Computed values

Within PBEsol, Li2RhSb (F-43m) (remark: doubtful: two programs disagree under PBEsol) is found to have an intrinsic resistivity at 300 K of 15.0 μΩ-cm.

Within PET-OMat-S (machine-learned potential), Ta3TiRh2 (P4mm) is found to have a min. optical phonon freq. at Γ (imag. as negative) of 73.20 cm^-1.

Within r2SCAN, Ba2Zn2SiGe (P-6m2) (remark: without LO-TO splitting) is found to have a highest phonon wavenumber at q = 0 (without LO–TO splitting) of 249 cm^-1.

strontium yttrium niobate (Sr2YNbO6) (C2/m) was studied in HSE06, where its computed VBM–CBM gap equals 4.86 eV. Experimentally, Sr2YNbO6 (P21/c) has a band gap of 3.9 eV (powder, diffuse reflectance).